First-principles data

Q: What does r2SCAN meta-GGA give for a neutral interstitial hydrogen atom (H_i) in Y7Pt3 [#186] (40-atom simulation cell) (remark: doubtful: the cells may differ in a second way, such as a distortion that only some of them made, so their differences needn't come from the stated change)?
A: The density of states within about 0.4 eV of the Fermi energy is 1.158 states/eV per atom.

Q: What does SevenNet-l3i5 (machine-learned potential) give for a neutral germanium-site vacancy (V_Ge) (site 4 of 7) in SnGe7Se3Te5 [#6] (vs. pure elements, 32 atoms/cell)?
A: The defect formation energy is 0.22 eV.

Q: What does WC give for the (010) surface plane of Ag2CuZn3 [#65] (19.0 Å thick film)?
A: The vacuum work function is 4.52 eV.

Task: estimate the DFT (PBEsol) result for a bromine substitutional on fluorine (Br_F) (next to 2 Cu) in CuHgF5 [#2] (substituted fraction x = 1/20).
Answer: M_tot per cell 0.000 μB and highest spin moment of any atom 0.916 μB

Q: What does HSE06 hybrid DFT give for a (010) film of K2NaGaAs2 (about 7 Å thick, with Cs for the outermost K)?
A: The electron affinity χ is 0.81 eV.

Q: What does HSE06 hybrid DFT give for a neutral Ge-on-V antisite (site 2 of 3) in TiV3C2Ge2 [P3m1] (32-atom cell)?
A: The density of states within about 0.4 eV of the Fermi energy is 0.439 states/eV per atom.

Task: estimate the EAM (force field) result for the (10-10) surface of FeCo3Ni3 [P63/m] (11.3 Å film).
Answer: surface energy σ 2.16 J m-2

Q: What does DFT (PBEsol) give for a neutral Fe vacancy in Ta5Mo4Fe [P4/mmm] (40-atom cell)?
A: The density of states within about 0.4 eV of the Fermi energy is 0.722 states/eV per atom, the spin polarization ratio near the Fermi energy is 1.14 % and the highest spin moment of any atom is 0.825 μB.

Task: estimate the MS1 result for the (010) surface plane of barium disilicide [#12] (8.3 Å thick film) (remark: doubtful: it includes the strain energy of another functional's geometry).
Answer: surface energy σ 0.58 J m-2

Q: What does HSE06 hybrid DFT give for a titanium substitutional on calcium (Ti_Ca) in cubic calcium fluoride (substituted fraction x = 1/16)?
A: The computed largest spacing between adjacent energy levels near the Fermi level is 5.857 eV, the computed gap between the highest occupied and lowest unoccupied levels is 3.448 eV, the M_tot per cell is 2 μB and the highest spin moment of any atom is 1.632 μB.
In experiments on undoped CaF2 (Fm-3m), the band gap is 12.0 eV.

Q: What does r2SCAN meta-GGA give for the (010) surface plane of Hf3P [#63] (15.4 Å thick film)?
A: The surface energy σ is 2.05 J m-2.

Q: What does rVV10 give for a sheet of NbW2S3Te3 [Cm] (2 layers)?
A: The density of states within about 0.2 eV of the Fermi energy is 0.452 states/eV per atom.

Q: What does DFT (PBEsol) give for the (100) surface plane of ZrPt2Si2 [#129] (3.9 Å thick film)?
A: The surface energy σ is 1.75 J m-2.

Q: What does MACE-MPA-0 (machine-learned potential) give for TiVNi2Si2Ge2 [#69] (remark: doubtful: it relaxed to a cell whose proportions differ from the given one's by over 8%)?
A: The ΔHf is -0.34 eV per atom.

Task: estimate the LAK result for the (11-20) surface plane of ZnAlSbTe [#160] (6.5 Å thick film).
Answer: valence band maximum below the vacuum level 5.25 eV

Q: What does DFT (PBEsol) give for a silicon substitutional on iridium (Si_Ir) in A15 Nb3Ir (12.5% Si-doped)?
A: The density of states within about 0.4 eV of the Fermi energy is 0.755 states/eV per atom.

Q: What does r2SCAN meta-GGA give for the (10-11) surface of HfCu2 [P6/mmm] (15.6 Å film)?
A: The surface energy σ is 1.80 J m-2.

Task: estimate the HSE06 hybrid DFT result for the (10-10) surface plane of YCuIn [#189] (12.9 Å thick film).
Answer: density of states within about 0.2 eV of the Fermi energy 0.569 states/eV per atom

Q: What does DFT (PBEsol) give for RaSr2F6 [#139]?
A: The elastic stiffness coefficient c33 is 117.1 GPa, the elastic stiffness coefficient c44 is 27.60 GPa, the polycrystalline Poisson's ratio ν (Hill average) is 0.307, the isotropic aggregate VP is 4.396 km s⁻¹, the shear sound speed (polycrystalline) is 2.320 km s⁻¹ and the Debye temperature ΘD from the average sound velocity is 297.0 K.

Q: What does DFT (PBEsol) give for Si substituting for P (site 2 of 3) in In6N2P3Sb [Pm] (1 in 6)?
A: The density of states within about 0.4 eV of the Fermi energy is 0.196 states/eV per atom.

Q: What does DFT-LDA give for RbVP2S7 [#5]?
A: The highest spin moment of any atom is 2.117 μB.

Task: estimate the N12 result for a nickel substitutional on vanadium (Ni_V) in B-vanadium pentoxide [#15] (substituted fraction x = 1/8).
Answer: computed largest spacing between adjacent energy levels near the Fermi level 0.513 eV and computed gap between the highest occupied and lowest unoccupied levels 0.513 eV
When undoped V2O5 (Pmmn) is measured, the band gap is 2.1 eV.

Q: What does DFT (PBEsol) give for the (110) surface of Y2AuP2O [C2/m] (7.7 Å film)?
A: The surface energy σ is 1.22 J m-2.

Task: estimate the HSE06 hybrid DFT result for the (100) surface plane of NaMg2AlSe4 [#121] (6.3 Å thick film).
Answer: surface energy σ 0.58 J m-2

Q: What does r2SCAN meta-GGA give for indium monoselenide [#59]?
A: The density of states within about 0.4 eV of the Fermi energy is 0.142 states/eV per atom.

Q: What does r²SCAN+rVV10 give for a neutral Y vacancy (3-fold site) in Y8Ge5S [I-4] (28-atom cell)?
A: The density of states within about 0.4 eV of the Fermi energy is 0.444 states/eV per atom.

Task: estimate the r2SCAN meta-GGA result for GdNiO3 [Pnma].
Answer: density of states within about 0.4 eV of the Fermi energy 0.126 states/eV per atom, spin polarization ratio near the Fermi energy 98.19 % and highest spin moment of any atom 6.922 μB

Task: estimate the TPSSh result for Ru4Si3Ge3 [#21] (remark: doubtful: it includes the strain energy of another functional's geometry).
Answer: formation energy referenced to the P-4c2 phases of Ru2Ge3 and Ru2Si3 22.81 meV per atom

Q: What does HSE06 hybrid DFT give for a cadmium substitutional on palladium (Cd_Pd) (12-fold site) in HfPd5Al [#123] (substituted fraction x = 1/20)?
A: The density of states within about 0.4 eV of the Fermi energy is 0.116 states/eV per atom.

Task: estimate the DFT-LDA result for a neutral K vacancy in KTlCl2 [R-3m] (28-atom cell).
Answer: M_tot per cell 0.982 μB and highest spin moment of any atom 0.080 μB

Task: estimate the r²SCAN+D4 result for an oxygen substitutional on nitrogen (O_N) (next to 1 Al) in In3AlN3P [#156] (substituted fraction x = 1/12).
Answer: substitutional energy -1.95 eV

Q: What does r2SCAN meta-GGA give for a neutral bismuth-site vacancy (V_Bi) in BiAs3 [#166] (As-rich limit, 32-atom supercell) (remark: doubtful: it relaxed to a cell whose proportions differ from the given one's by over 8%)?
A: The defect formation energy is 1.39 eV.